## Pt3GaO8 in R-3m
r2SCAN+rVV10 results
remark: metallic, and in good metals electrons carry most of the heat
bulk-to-shear modulus ratio: 2.00
longitudinal acoustic velocity: 3.93 km s⁻¹
transverse speed of sound: 2.15 km s⁻¹
mean sound speed: 2.40 km s⁻¹
Debye temperature TD: 316 K
theoretical minimum κL: 0.90 W/(m·K)

## BaSbF in P21/m
r2SCAN+rVV10 results
resistivity–mean free path product along the worst axis: 636 ×10⁻¹⁶ Ω m²

## VAsP in C2/m
r2SCAN results
E_form: -0.54 eV atom⁻¹

## Tl2BaCeCl8 in Pmmm
r2SCAN+rVV10 results
electron effective mass me* along the a direction: 7.2 m0

## ordered La5Sn1.5Ge1.5 in P-62m
r2SCAN results
distance between nearest lanthanum atoms: 3.09 Å
shortest La–Ge bond length: 3.14 Å
shortest La–Sn bond length: 3.20 Å

## CaV2Ir2 in I4/mmm
r2SCAN results
number of 3d electrons per vanadium atom in filled states: 3.9
band center ε_3d − EF of occupied V states: -2.40 eV
number of 5d electrons per iridium atom in filled states: 8.0
band center ε_5d − EF of occupied Ir states: -3.63 eV

## Hg3HfSe2Cl6 in P21/c
r2SCAN+rVV10 results
atomic volume: 26.8 Å3/atom
experiment: volume = 27.10 Å³/atom (diffraction)

## U4CoGa12 in Im-3m
r2SCAN results
D(EF) with spin-orbit interaction: 0.32 per eV per atom

## CrMnRh6 in P4/mmm
r2SCAN results
elastic modulus c11: 418 GPa
elastic modulus c12: 91.7 GPa
elastic modulus c13: 172 GPa
elastic modulus c33: 344 GPa
elastic modulus c44: 172 GPa
elastic modulus c66: 86.0 GPa

## C6H6N2O8U in Pc
HSE06 results
calculated minimum direct band gap: 4.03 eV
calculated Eg^SOC: 3.85 eV
calculated minimum vertical band gap in the presence of SOC: 3.85 eV

## LaNiTeO6 in C2
r2SCAN+U results
hole mass mh at 14 degrees from [10−1]: 4.0 m0
hole effective mass along the b axis: 5.8 m0
hole mass mh at 14 degrees from [101]: 6.3 m0

## Sn2H3CPO3Cl2 in P-1
r2SCAN results
r²SCAN bandgap excluding SOC: 3.77 eV

## La3Ni2Sn4 in C2/m
r2SCAN results
bare plasma frequency ωpl: 2.25 eV
Fermi velocity vF (rms): 3.02 ×10⁵ m/s
resistivity–mean free path product (ρλ): 31.1 ×10⁻¹⁶ Ω m²
min. plasma freq.: 1.59 eV
largest intraband plasma frequency: 2.85 eV
best-axis ρλ: 19.6 ×10⁻¹⁶ Ω m²

## Mg3ZrAg4 in P4/mmm
r2SCAN results
interband ε2 at 0.5 eV: 101
interband ε2 at 0.75 eV: 47
interband ε2 at 1 eV: 24
interband ε2 at 1.25 eV: 13
interband ε2 at 1.5 eV: 8.6
interband ε2 at 2 eV: 11

## La5In2Sn2 in Cmce
r2SCAN results
D(EF) with spin-orbit interaction: 0.90 per eV per atom

## PbMnIn2Br6 in P21/c
r2SCAN+U+rVV10 results
Bader volume averaged over Pb sites: 24.8 Å³
Bader volume averaged over Mn sites: 12.3 Å³
Bader volume averaged over In sites: 29.7 Å³
Bader volume averaged over Br sites: 36.2 Å³